Computed values

Q: What does PBEsol give for Sn2PbSi (P-6m2) (-2% [0001] uniaxial strain) (remark: doubtful)?
A: The DOS within ~0.2 eV of EF is 0.202 states/eV per atom.

Task: estimate the r2SCAN result for GaAl2As3 (Pmn21).
Answer: calculated band gap Eg 1.73 eV

Task: estimate the HSE06 result for Sn3C5 (P-43m).
Answer: calculated band gap Eg 0.00 eV

Task: estimate the r2SCAN result for SrMgAg (P4/nmm).
Answer: formation energy from the elements -0.22 eV/atom

Q: What does r2SCAN give for AcSeBr (P4/nmm)?
A: The calculated band gap Eg is 3.06 eV.

Task: estimate the r2SCAN result for La2InGaO6 (R-3).
Answer: mean high-frequency relative permittivity 4.586, directionally averaged long-wavelength refractive index 2.142 and optical birefringence (extraordinary minus ordinary) -0.091

Task: estimate the EAM (force field) result for Fe2Pd5Pt (I4/mmm).
Answer: VRH shear modulus G 64.38 GPa, Hill-averaged Young's modulus 174.1 GPa, Γ-point frequency of the computational cell's topmost phonon branch 243.2 cm^-1, energy of mixing ΔE_mix (reference states: FePt3 and FePd3, both in space group Pm-3m) 25.81 meV atom⁻¹, isotropic Poisson ratio (VRH) 0.352 and polycrystalline longitudinal elastic wave velocity vl 4.751 km s⁻¹

Q: What does r2SCAN give for AgNO3 (R-3c)?
A: The mean atomic volume is 9.3 Å^3/atom.
Measurements on AgNO3 (Pbca) find a volume of 12.97 Å³/atom (diffraction).